Calculated properties

When C14 HfAl$_2$ (No. 194) is calculated with LAK, the volume is 17.4 Å³ per atom. We ran r²SCAN on zircon-type HoVO$_4$ and found that its elastic constant C33 is 327 GPa, its elastic constant C44 is 49.8 GPa and its elastic constant C66 is 19.8 GPa. In experiments on HoVO4 (I41/amd), the C33 is 310.5 GPa, the C44 is 48.5 GPa and the C66 is 16.1 GPa. When sodium β-alumina (NaAl$_{11}$O$_{17}$) is calculated with PBE0, the lattice constant a is 5.590 Å and the lattice constant c is 22.567 Å. Experiment gives NaAl11O17 (P63/mmc) a = 5.58, c = 22.45 Å (β-alumina). When AlB2-type LuB$_2$ is calculated with AM05, the formation energy is -0.73 eV per atom. We ran r2SCAN's gap plus its shift to 300 K, by r2SCAN's harmonic phonons, and in part a learned potential's expansion of a structure that it relaxed and DFT didn't on gurimite (Ba$_3$V$_2$O$_8$) (at the r2SCAN geometry) and found that its calculated band gap is 3.24 eV. As measured, Ba3V2O8 (R-3m) has a band gap of 3.57 eV (powder, UV-vis diffuse reflectance). We ran PBE0 on chalcopyrite ZnSnAs$_2$ and found that its isotropic shear modulus is 36.1 GPa, its isotropic Young's modulus is 90.7 GPa, its isotropic Poisson's ratio is 0.258, its elastic constant C11 is 93.8 GPa, its elastic constant C12 is 46.1 GPa and its elastic constant C13 is 46.2 GPa. Measurements on it find a Young's modulus of 97.7 GPa. When orthorhombic SnS (No. 62) is calculated with BEEF-vdW, the calculated band gap is 1.27 eV. As measured, it has a band gap of 1.1 eV (herzenbergite, indirect). When orthorhombic Cs$_2$CuCl$_4$ (No. 62) is calculated with SCAN, the longitudinal speed of sound is 2.53 km/s, the transverse speed of sound is 1.25 km/s and the Debye temperature is 129 K.